Calculated properties

When Cs3RbPd2H4 [Amm2, No. 38] is calculated with HSE06, the computed Eg is 1.86 eV.

When Ti5Co [Cmmm, No. 65] is calculated with PBEsol, the mean atomic volume is 15.1 Å³/atom.

When Cs2PdSe2 [Immm, No. 71] is calculated with r²SCAN, the heat of formation is -1.06 eV/atom.

We ran AM05 on a sheet of AgF (+1% biaxial strain in its plane) and found that its conduction band minimum below the vacuum level is 5.82 eV.

We ran HSE06 on PtSbS [P213, No. 198] (4 GPa) and found that its computed Eg is 0.00 eV. As measured, PtSbS (P213) at ambient pressure has a band gap of 0 eV (a metal, no gap).

When LaNiGeN [P4/nmm, No. 129] is calculated with r²SCAN, the heat of formation is -1.01 eV/atom.

We ran MACE-MPA-0 (machine-learned potential) on CoPtGeSi3 [R3m] and found that its incompressibility is 156 GPa.

We ran PBEsol on CsNa2AsO4 [I-42m, No. 121] and found that its heat of formation is -1.70 eV/atom.

We ran r²SCAN on Nb2Ru3IrCo2 [Pmm2] and found that its maximum distance from Ir to its first-shell neighbors is 2.759 angstrom.

When Rb2PdH6 [Fm-3m, No. 225] (+1% (001) biaxial strain, out-of-plane dimension fixed) is calculated with MGGAC (remark: doubtful), the hole effective mass (harmonic mean over directions) is 4.661 m_0.

We ran r²SCAN on Lu4CTe3 [Cmmm, No. 65] and found that its mean atomic volume is 24.6 Å³/atom.

We ran LDA on Ir2Pt7 [P-31m, No. 162] (remark: doubtful: it includes the strain energy of another functional's geometry) and found that its heat of formation is 0.05 eV/atom.